SbNbS4 [Cmmm] / PBEsol / density of states within about 0.2 eV of the Fermi level 0.301 states/eV per atom
Co2Rh [I4/mcm] / PBEsol / density of states within about 0.2 eV of the Fermi level 1.241 states/eV per atom / spin polarisation near the Fermi level -36.18 % / largest spin moment on one atom 1.761 μB
TiV3O8 [C2/m] / SevenNet-l3i5 (machine-learned potential) / volume 10.4 Å³/atom
ReWS2Se2 [P3m1] / rev-vdW-DF2 / density of states within about 0.2 eV of the Fermi level 0.478 states/eV per atom
Co [Fm-3m] / LDA / mean Fermi velocity 3.367 10⁵ m/s / shear modulus (Hill average) 127.6 GPa / Young's modulus (Hill average) 330.9 GPa / elastic constant C11 370.1 GPa / elastic constant C12 221.7 GPa / largest spin moment on one atom 1.483 μB [experimental value: Young's modulus 199.7 GPa (β (fcc), 298 K), C11 225 GPa (298 K), C12 160 GPa (298 K); Co (P63/mmc): shear modulus 79 GPa; Co (cubic close-packed (fcc), nanocrystalline, Fm-3m): ordered moment 1.8 μB (film, 21.6 nm, for Co, 300 K, SQUID magnetometry)]
wurtzite GaAs [P63mc] / r2SCAN / calculated smallest direct gap 0.964 eV [experimental value: GaAs (sphalerite, F-43m): band gap 1.42 eV (298 K)]
B2NP [R3m], +0.8% uniaxial strain along [0001] / rev-vdW-DF2 / volume 8.9 Å³/atom
TlPb2 [P6/mmm] / revPBE / volume 33.0 Å³/atom